First-principles data

formula; space group; case; theory; result; experimental value
inverse Heusler Mn2CoGe; F-43m; -; DFT (LDA); net moment 0.75 μB/atom; saturation moment per atom = 0.7475 μB (polycrystal, 5 K, SQUID)
Y3IrNi2Al3; P-62m; -; PET-OMat-S (machine-learned potential); bulk modulus 95 GPa; -
Na2RaAs2; I4/mmm; Sn incorporated on the As sublattice (Sn_As), 1 in 18; DFT (r2SCAN); "lattice constant a 4.813 Å; lattice constant c 12.33 Å; mean distance from the doped site to its nearest neighbour 2.670 Å; change in volume per atom 1.656 %"; -
orthorhombic silver aluminate; -; (100) surface, 8.0 Å film; HISS+SOC; calculated band gap 2.89 eV; AgAlO2 (Pna21): optical gap = 2.95 eV (at an unstated temperature, on a powder)